Simulation summary

Formula, Space group, Case, measured, Functional, Atomic volume [Å^3/atom]
Co6FeMn5, "Cmmm, #65", -, -, r2SCAN, 11.5
Zn3Be12GeSe16, R3m, no spin, -, r2SCANh, 18.7
SrGa4, I4/mmm, -, volume 21.19 Å³/atom (diffraction), r2SCAN, 21.0
CsInO2, Pna21, -, -, r2SCAN, 21.4
Al2HgF6, "Fd-3m, #227", -, -, r2SCAN+rVV10, 12.8
Ba2Zr2Al7Bi, P-3m1, -, -, r2SCAN, 26.8
SrLaCuS3, Pnma, -, -, r2SCAN, 22.3
ZrWMoO8, P21, -, -, r2SCAN+rVV10, 12.7
Ru2CaO6, "P-31m, #162", -, -, r2SCAN, 12.7
Li2MgTi3O8, P63mc, -, -, r2SCAN, 10.3
Nb3Li2O6H, "P-6m2, #187", -, -, r2SCAN, 9.4
LiTaGa2, P4/mmm, -, -, PBEsol, 14.6
WLa2O6, "P212121, #19", -, "WLa2O6 (Pmn21): volume 15.04 Å³/atom (298 K, diffraction)", r2SCAN, 15.4
Ca20Si8O33(CO3)3, P1, -, -, r2SCAN, 13.3
V2MgSi4O10F2, "C2/m, #12", -, -, r2SCAN, 12.2
Sr8O7, P4/mmm, -, -, r2SCAN+rVV10, 18.6